DFT results

- L11 NiCu (R-3m), (10-10) surface, 4.3 Å film: AM05 work function 4.71 eV
- alpha-Li3N (10-10), thickness t = 15.6 Å: PBEsol computed lowest direct bandgap 1.139 eV
- orthorhombic TiPtCuAl3 (Amm2): MACE-MPA-0 (machine-learned potential) bulk modulus 135 GPa
- orthorhombic Pt2GeSi (Pmc21): PET-OMat-S (machine-learned potential) V/N 16.1 Å³ per atom
- AgCrSeTe (Cm): rSCAN largest single-site spin moment (m_max) 3.137 μ_B
- ilmenite MgSnO3 (11-20), thickness t = 10.5 Å: r2SCAN+D3(BJ) conduction band minimum below the vacuum level 5.11 eV
- trigonal Ge3C (11-20) (P3m1), thickness t = 5.4 Å: PBEsol mean distance to the closest neighbouring atom 2.113 Å, film thickness measured between the outermost atomic centers 4.883 Å, smallest interatomic separation 1.529 Å
- orthorhombic W2Mo (110) (Cmme), thickness t = 3.8 Å: PET-MAD-S 1.6 (machine-learned potential) surface energy σ 3.47 J m⁻²
- B1 KI (001), thickness t = 7.0 Å: HSE06@PBE computed lowest direct bandgap 4.983 eV; vs measured: bulk KI (Fm-3m): band gap = 6.3 eV
- TaW2 (Fmmm), (001) surface, 6.7 Å film: PBEsol work function 4.96 eV
- rhombohedral MgSnSb2 (R3m), substitutional B on the Sn site, site fraction 1/7: WC density of states within about 0.4 eV of the Fermi energy 0.300 states/eV per atom
- hexagonal Si2GeC (P63mc), substitutional B on the C site, site fraction 1/8: PBE cell length a 3.471 Å, c 11.95 Å, average distance from the impurity site to the 4 nearest atoms 2.063 Å, change in cell volume per atom 0.645 %
- TiGaCl6 (R3), sheet, 2 layers: rVV10 magnetic moment 0.12 μB/atom
- rhombohedral BN, 2D slab, number of layers: 4: HSE06 (remark: doubtful) ionization energy 6.27 eV
- B1 NaH (110), thickness t = 6.8 Å: PET-MAD-S 1.6 (machine-learned potential) surface energy σ 0.56 J m⁻²
- orthorhombic Hf3WO8 (100) (Cmmm), thickness t = 6.8 Å: LDA (remark: doubtful: it includes the strain energy of another functional's geometry) surface energy σ 1.23 J m⁻²
- tetragonal MnNi2 (110) (I4/mmm), thickness t = 9.3 Å: PBE mean distance to the closest neighbouring atom 2.449 Å, film thickness measured between the outermost atomic centers 7.853 Å, smallest interatomic separation 2.407 Å
- orthorhombic WGeSi (Amm2), neutral Si-on-Ge antisite (next to 2 Ge, 3 Si and 5 W), simulation box of 24 atoms: r2SCAN+SOC density of states within about 0.4 eV of the Fermi energy 0.162 states/eV per atom
- rhombohedral Al2PAs (11-20) (R3m), thickness t = 5.9 Å: HSE06 computed lowest direct bandgap 0.940 eV
- Sn2GeSi (P3m1): PET-OMAD-S (machine-learned potential) VRH shear modulus G 24.39 GPa, E_VRH 63.40 GPa, C11 84.73 GPa, C12 37.22 GPa, C13 31.59 GPa, C33 105.1 GPa
- monoclinic KTl2Li3I3Br3 (Cm): PET-MAD-S 1.6 (machine-learned potential) enthalpy of formation -1.45 eV atom⁻¹
- ZrTi2N3 (C2/m): r2SCAN enthalpy of formation -1.93 eV atom⁻¹
- α-GeTe (R3m), substitutional Al on the Ge site, site fraction 1/16: PBEsol substitution energy -0.09 eV
- tetragonal ZnAlInSe4 (I-4), neutral Al-on-In antisite, 35-atom cell, chemical potentials of the pure elements: MACE-MPA-0+D3(BJ) (machine-learned potential) formation enthalpy -0.77 eV
- monoclinic Fe5Ni2 (100) (C2/m), thickness t = 12.2 Å: PBEsol magnetic moment 1.96 μB/atom
- monoclinic W4Se5S3 (Cm), substitutional Bi on the S site (site 1 of 3), site fraction 1/6: PBE+D3(BJ) cell length a 26.63 Å, cell length b 3.241 Å, c 5.602 Å, average distance from the impurity site to the 3 nearest atoms 2.870 Å, change in cell volume per atom 3.558 %
- 4H-ZnS (10-10), thickness t = 6.7 Å: PBE conduction band minimum below the vacuum level 3.82 eV; vs measured: ZnS (phase not stated): electron affinity = 3.9 eV (300 K)
- orthorhombic Nb2O5 (Pmmn): PBE (remark: doubtful: it includes the strain energy of another functional's geometry) enthalpy of formation -2.70 eV atom⁻¹; vs measured: Nb2O5 (phase not stated): formation enthalpy = -1905 kJ/mol (298 K)
- monoclinic HfZrSe2Te2 (P2/m): PBE+D3(BJ) density of states within about 0.4 eV of the Fermi energy 0.247 states/eV per atom
- NaCl-type MgTe (001), thickness t = 11.9 Å: LDA ionization energy 5.22 eV
- orthorhombic BaSn (Cmcm): PBE cell length a 5.354 Å, cell length b 12.75 Å, c 4.725 Å, ρ 5.273 g/cm³, mean distance to the closest neighbouring atom 3.332 Å, smallest interatomic separation 3.005 Å; vs measured: a = 5.31, b = 12.485, c = 4.65 Å (diffraction, on the paper's own axes)
- PtCu2Al2, (001)-oriented film, film thickness ca. 13 Å, Miller indices {110} referred to the underlying tetragonal lattice: r2SCAN density of states within about 0.2 eV of the Fermi energy 0.272 states/eV per atom